Crystal	Space group	System	Functional	Remark	Result	lab value
SnSiS4	I-4, #82	-	DFT (PBEsol)	-	elastic constant C13 20.22 GPa; elastic constant C33 35.15 GPa; elastic constant C44 21.18 GPa; Poisson's ratio (Hill average) 0.237; longitudinal speed of sound in a polycrystal 3.377 km/s; transverse speed of sound in a polycrystal 1.982 km/s	-
SrCd2TeO6	R-3, #148	-	optPBE-vdW	-	formation energy -1.67 eV per atom	-
KScPo2	P63/mmc, #194	-	SCAN+rVV10	-	formation energy -1.05 eV per atom	-
InBi	P42/mnm, #136	-	hybrid DFT (HSE06)	-	calculated band gap 0.00 eV	-
MgAlB4	P6/mmm, #191	-	RPA@r2SCAN	-	formation energy -0.18 eV per atom	-
trigonal BaSi2	P-3m1	-1.5% biaxial strain in the (0001) plane	HSEsol	-	volume 24.2 Å³ per atom	unstrained BaSi2 (P-3m1): volume 25.20 Å³/atom (diffraction)
SrC2-II	C2/c	-	DFT (PBEsol)	-	lowest optical phonon at the zone centre (negative if imaginary) 54.63 cm⁻¹	-
GeSiO4	Cmmm, #65	-	vdW-DF2	-	calculated band gap 3.09 eV	-
SnGe	P-6m2, #187	-	GFN1-xTB (tight binding)	without LO-TO splitting	highest zone-center phonon frequency 265 cm⁻¹	-
TiNi	P4/nmm	-	DFT (r2SCAN)	-	lowest optical phonon at the zone centre (negative if imaginary) 148.7 cm⁻¹	-
Ag5SnSb	P4/mmm, #123	-	PET-OMat-S (machine-learned potential)	doubtful: it relaxed to a cell whose proportions differ from the given one's by over 8%	elastic constant C44 25.98 GPa; Poisson's ratio (Hill average) 0.404; longitudinal speed of sound in a polycrystal 3.160 km/s; transverse speed of sound in a polycrystal 1.270 km/s; elastic Debye temperature 154.2 K	-
Ca2GaSbO6	C2/m, #12	-	DFT (r2SCAN)	-	lowest optical phonon at the zone centre (negative if imaginary) 89.14 cm⁻¹	-
SrBaSi	P42/mmc, #131	-	DFT (PBEsol)	without LO-TO splitting	highest zone-center phonon frequency 208 cm⁻¹	-
LuNbO4	P2/c, #13	-	DFT (PBEsol)	-	static dielectric constant 18.4	LuNbO4 (C2/c): static permittivity 17.4 (ceramic, microwave frequency (GHz))
BAl3N2As2	P3m1, #156	-	DFT (PBEsol)	-	lowest optical phonon at the zone centre (negative if imaginary) -325.3 cm⁻¹	-
La4CuIn3	Pmm2, #25	-	DFT (r2SCAN)	-	calculated band gap 0.00 eV	-